CrScC2 (space group Pmmn) by r2SCAN => crystallographic density Dx 4.87 g cm⁻³, energy relative to competing phases 20 meV per atom, E_coh per atom 6.05 eV/atom, DOS(EF) 0.18 per eV per atom
NbAl3Ba3Si2O14 (space group P321) by HSE06 => calculated Eg 5.55 eV
Mg6GeO8 (210) (space group Fm-3m) by r2SCAN => surface energy σ 1.73 J/m^2
IrSr3O6 (space group P2_1/c) by HSE06, on the structure from r2SCAN, of the electrons alone, at long wavelengths => linear birefringence 0.048, optical index n 2.142
Ni3CuO6 (space group Cmmm), double counting: fixed, bands: r2scan, kelvin: 600, wavelength: 5000 by r2SCAN+DMFT at 600 K with no U on the anions and a fixed double counting => paramagnetic gap from the DMFT optics calculation 0.0 eV, DMFT reflectance at 5000 nm 68 %, DMFT absorption coefficient at 5000 nm 12.9 per μm, optical spectral weight ratio SW_DMFT/SW_band (0.5 eV cutoff) 85 %, DMFT solar absorptance of a flat metal surface 48.2 %, T_vis of a 10 nm metal film from DMFT 33 %
c-boron phosphide by r2SCAN+rVV10 => formation enthalpy -0.49 eV/atom [experimental value: formation enthalpy = -115.5 kJ/mol (298 K, fluorine combustion calorimetry)]
MoNbB (130) (space group Cmcm) by r2SCAN => surface energy σ 3.50 J/m^2
ULu2O6 (space group Immm) by r2SCAN => crystallographic density Dx 10.49 g cm⁻³, energy relative to competing phases -51 meV per atom, E_coh per atom 7.16 eV/atom
GaCaGe (space group P6_3/mmc) by r2SCAN => crystallographic density Dx 4.56 g cm⁻³, energy relative to competing phases -22 meV per atom, E_coh per atom 3.55 eV/atom, DOS(EF) 0.24 per eV per atom
Zn3MnS4 (space group P3m1) by r2SCAN+rVV10, with HSE06's ε∞ => static dielectric constant 7.9
Nb2Pd (space group I4/mmm) by r2SCAN => magnetic moment per atom 0.00 μB/atom
AlZnAsS (11-20) (space group R3m) by r2SCAN => surface energy σ 0.66 J/m^2
BaAlGe (space group P-6m2), (10-11) surface by r2SCAN => surface energy σ 0.59 J/m^2
Ba3Mo2O7 (space group I4/mmm) by r2SCANh => formation enthalpy -2.69 eV/atom
V3YO9 (space group P2_1/m) by HSE06 => calculated Eg 4.15 eV
Ga3Ni4Sc2 (space group R-3m) by r2SCAN => crystallographic density Dx 6.92 g cm⁻³, energy relative to competing phases 67 meV per atom, E_coh per atom 4.44 eV/atom, DOS(EF) 0.47 per eV per atom
orthorhombic indium molybdate by HSE06 => high-frequency dielectric constant 2.80, lowest optical phonon frequency at Γ 26 cm-1, highest Γ-point phonon frequency including LO–TO splitting 1036 cm-1
Pt2Te3 (space group R-3m) by optB86b-vdW => mean atomic volume 24.1 Å³/atom [experimental value: volume = 23.54 Å³/atom (diffraction)]
RaHo2PdO5 (space group P4/mbm) by PBEsol, with the gap widened to HSE06's (remark: 4f levels left out) => ion-clamped dielectric constant (Eg increased to the HSE06 value) 4.7, ε_static (Eg widened to the HSE06 value) 33.6
NbAgS2 (space group P6_3/mmc) by r2SCAN+rVV10 => formation enthalpy -0.95 eV/atom
epsilon-InAu3 by PBEsol => phonon contribution to the resistivity at T = 300 K along the best-conducting axis 7.41 micro-ohm cm, ratio of the largest to the smallest principal resistivity 1.45, electron-phonon resistivity at 77 K in the Ziman approximation 2.12 micro-ohm cm, phonon-limited (1/ρ)(dρ/dT) at T = 300 K 0.339 % per K, τ_Drude(300 K) 8.3 fs, plasma frequency (PBEsol) 8.02 eV
ternary skutterudite Ge3Ir2S3 (space group R-3), (10-11) surface by r2SCAN (remark: may be polar) => surface energy σ 1.10 J/m^2
W2Ca2SrBa3O12 (1-10) (space group P1) by r2SCAN+rVV10 => surface energy σ 1.36 J/m^2
ZrCuKS3 (space group Cmcm) by r2SCAN => mean atomic volume 21.6 Å³/atom
chalcopyrite AgAlS2 (space group I-42d) by a model fitted to full electron-phonon transport (PBEsol, on bands fitted to HSE06's) => optimized power factor S²σ for electron doping (directional mean, model calibrated on full matrix elements) 4.8 μW/(cm K²)
LaHBr2 (space group P63/mmc) by perturbation theory (r2SCAN) => high-frequency dielectric constant used as input to AMSET 4.1
ScSbS3 (space group P21/m) by HSE06, on the structure from r2SCAN+rVV10 => ion-clamped dielectric constant from the HSE06 hybrid functional 7.56
CoTl2F5 (space group P4/mmm) by HSE06 => birefringence at 193 nm from the HSE06 band structure 0.145, HSE06 refractive index at 193 nm 2.22
ZrGeSi (space group Cmcm) by r2SCAN => mean atomic volume 17.5 Å³/atom
CuZn2GaTe4 (space group I-42m) by AMSET without the carriers' screening of phonons (r2SCAN's bands fitted to HSE06's, with spin-orbit coupling) => polar optical phonon (POP) fraction of intrinsic hole scattering at 600 K 92 %, AMSET p-type PF_best/PF_worst at 600 K and the optimal doping for the best axis 1.0, peak thermoelectric power factor (PF) for holes along the most favorable axis calculated with AMSET at 600 K 20.5 μW/(cm K²), AMSET electrical conductivity at 600 K for a hole concentration of 10¹⁹ cm⁻³ 78 S/cm, hole mobility at p = 10¹⁹ cm⁻³ and 600 K (AMSET) 48 cm²/Vs
ZnMg2S3 (space group Cmc2_1), temperature: 300 by r2SCAN+rVV10 => highest principal lattice thermal conductivity (LTC) at 300 K from an r2SCAN phonon BTE calculation 15.50 W m-1 K-1, Tr(κL)/3 of the isotopically pure material at 300 K (BTE, r2SCAN functional) 14.46 W m-1 K-1, τ_4ph⁻¹/τ_tot⁻¹ for heat-carrying modes (r2SCAN-BTE, T = 300 K) 9.0 %, phonon MFP at 50% of cumulative κL at 300 K from the Boltzmann transport equation with r2SCAN 95.0 nm, r2SCAN-BTE κl ∥ a at 300 K 12.62 W m-1 K-1, BTE-calculated b-direction phonon thermal conductivity κph at 300 K in r2SCAN 13.53 W m-1 K-1
SnCdCu2Se3S (space group Cm) by HSE06 => calculated smallest valence-to-conduction band separation at the same k-point 0.74 eV